Computed values

formula & space group & system & expt. & functional & result \\
\hline
InHfSc$_2$C & P4/mmm, tetragonal & - & - & hybrid DFT (HSE06) & elastic constant C$_{33}$ 307.9 GPa; elastic constant C$_{44}$ 94.38 GPa; Hill-averaged Poisson ratio 0.177; polycrystalline longitudinal sound velocity 5.981 km s⁻¹; S-wave velocity of the polycrystalline material 3.747 km s⁻¹; θ$_D$^el 465.0 K \\
4H-SnS$_2$ & P6$_3$mc, hexagonal & shear strain of +5.4% between the [0001] and [1$\bar{1}$00] directions & unstrained SnS2 (4-layer polytype, P63mc): band gap = 2.22 eV (optical absorption) & GW (G0W0@r2SCAN) & calculated VBM–CBM gap 2.48 eV \\